AlSbO4 (space group P2/c) by CHGNet 0.3.0 (machine-learned potential) -> volume per atom 10.3 Å3/atom
manganese mercury chloride (MnHgCl2) (space group C2/m) by HISS -> volume per atom 30.5 Å3/atom
BaSr3Ag4In4 (space group Pm) by HSE -> volume per atom 29.1 Å3/atom
CoNi2 intermetallic (space group I4/mmm), (001) biaxial strain, ε = +0.5% by optB88-vdW -> volume per atom 10.8 Å3/atom
InAl2As2P (space group P3m1) by r²SCAN -> volume per atom 23.8 Å3/atom
K2PI5 (space group I4mm) by GGA-PBEsol -> volume per atom 41.2 Å3/atom
cadmium platinum tin oxide (CdPtSn2O6) (space group Cmmm) by r²SCAN -> volume per atom 12.6 Å3/atom
cobalt hafnium zirconium germanide (Co4HfZrGe4) (space group Cmmm) by HSE -> volume per atom 14.1 Å3/atom
magnesium mercury oxide (Mg3HgO4) (space group C2/m) by r²SCAN -> volume per atom 10.7 Å3/atom
Al2SiSe (space group I-42d) by r²SCAN -> volume per atom 23.4 Å3/atom
WAl intermetallic (space group Pm-3m) by PET-OMAD-S (machine-learned potential) -> volume per atom 15.0 Å3/atom
InLuC3N6 (space group R3c) by r²SCAN -> volume per atom 14.7 Å3/atom
magnesium lead tin selenide (MgPb2SnSe4) (space group C2/m), at p = 3 GPa by optB88-vdW -> volume per atom 26.2 Å3/atom
V3Rh intermetallic (space group Pm-3n) by HSE -> volume per atom 13.2 Å3/atom [experiment: volume = 13.54 Å³/atom (diffraction)]
Z phase (CrTaN), (100) biaxial strain, ε = +0.5% by HISS -> volume per atom 10.9 Å3/atom
TaMo intermetallic (space group Cmmm) by r²SCAN -> volume per atom 16.7 Å3/atom
BaMgPd2Zn2 intermetallic (space group P-3m1), (11-20) biaxial strain, ε = +1% by r²SCAN -> volume per atom 21.7 Å3/atom
TiRuAl2 intermetallic (space group F-43m), (001) biaxial strain, ε = +2.4% by PET-MAD-S 1.6 (machine-learned potential) -> volume per atom 14.6 Å3/atom
Sn2GeSi (space group P-4m2), (001) biaxial strain, ε = -0.5% by GGA-PBEsol -> volume per atom 27.5 Å3/atom
potassium lithium hafnium selenide (K2Li2HfSe4) (space group C2/m) by HSE12 -> volume per atom 24.3 Å3/atom
CdMg5TeS2Se3 (space group Pmm2) by LDA -> volume per atom 20.5 Å3/atom
ZnTe (zinc telluride) (space group I4/m) by r²SCAN -> volume per atom 34.0 Å3/atom [experiment: ZnTe (F-43m): volume = 28.08 Å³/atom (diffraction)]
Ag2AuTlTiO4 (space group P-42m) by GGA-PBEsol -> volume per atom 19.0 Å3/atom
pyrite-type iridium oxide by r²SCAN -> volume per atom 9.8 Å3/atom [experiment: IrO2 (P42/mnm): volume = 10.68 Å³/atom (diffraction)]